1. Cd1 Hg4 Se1 Te4 (space group #160), +3% biaxial strain in the (11-20) plane: Stillinger-Weber (force field) volume 33.6 Å³ per atom
2. Al7 As1 P3 Sb3 (space group #160): PBEsol volume 24.3 Å³ per atom
3. Cl1 Cs1 F6 (space group #166), +1% uniaxial strain along [11-20]: r2SCAN (remark: doubtful: two programs disagree under PBEsol) volume 18.0 Å³ per atom
4. As2 Ga3 N1 (space group #156), at 6 GPa: LDA volume 17.2 Å³ per atom
5. F4 Se1 (space group #4), at 0.5 GPa: rVV10 (remark: doubtful) volume 15.2 Å³ per atom
6. Mg1 Mo2 N4 Zn1 (space group #164): PET-OMat-S (machine-learned potential) volume 10.0 Å³ per atom
7. Ca1 Mg1 O2 Rh2 (space group #69): r2SCAN volume 14.3 Å³ per atom
8. Be5 Pt1 (space group #216): PBEsol volume 8.7 Å³ per atom
9. Cs1 Ni1 O2 Rb1 (space group #63): BEEF-vdW volume 26.5 Å³ per atom
10. LaCoCd5 (space group P4/mmm): PET-OMat-S (machine-learned potential) volume 24.0 Å³ per atom
11. O6 Sr1 V2 (space group #12): PBEsol volume 12.9 Å³ per atom; vs lab value: O6 Sr1 V2 (Pnma): volume = 12.49 Å³/atom (diffraction)
12. Al2 Ca2 Ga4 Mg1 Zn1 (space group #21): r2SCAN+SOC volume 20.0 Å³ per atom
13. Mo1 Zn4 Zr1 (space group #216), +0.5% biaxial strain in the (111) plane: PBEsol volume 14.7 Å³ per atom
14. C2 Ge1 Pb3 (space group #8): BEEF-vdW volume 24.1 Å³ per atom
15. Al2 B1 In1 P4 (space group #156): TM volume 19.2 Å³ per atom
16. Cu4 Pd1 Sb1 (space group #216): OFR2 volume 13.6 Å³ per atom
17. F5 Fr2 Rh1 (space group #123), -2% biaxial strain in the (001) plane: r2SCAN+D3(BJ) volume 22.0 Å³ per atom
18. Fe1 Ga5 Sc1 (space group #123): PBEsol volume 15.6 Å³ per atom
19. Mg1 Ni2 Y2 (space group #71), at 1.5 GPa: LDA volume 18.2 Å³ per atom
20. Al2Ga4As3Sb3 (space group P3m1): PET-OMat-S+D3(BJ) (machine-learned potential) volume 25.8 Å³ per atom
21. CsBr (space group P63/mmc): PET-OMat-S (machine-learned potential) volume 50.5 Å³ per atom
22. Al1 Si2 (space group #123): rev-vdW-DF2 volume 15.9 Å³ per atom
23. Cu2 Ga1 Ge3 (space group #115): HSE06 volume 16.9 Å³ per atom
24. Au1 Ga1 (space group #194): HSE06 volume 18.9 Å³ per atom; vs lab value: Au1 Ga1 (Pnma): volume = 17.14 Å³/atom (diffraction)